Simulation summary

Within SCAN, zinc blende InAs is found to have a G (polycrystalline average) of 28.5 GPa, a tensile modulus (isotropic) of 73.3 GPa, a ν (polycrystalline) of 0.287, a C11 of 82.1 GPa, a C12 of 45.2 GPa and a C13 of 45.2 GPa. In experiments on it, the shear modulus is 30.5 GPa (isotropic average), the Young's modulus is 76 GPa (polycrystal), the Poisson's ratio is 0.3, the C11 is 83.3 GPa and the C12 is 45.26 GPa (zinc blende, 300 K).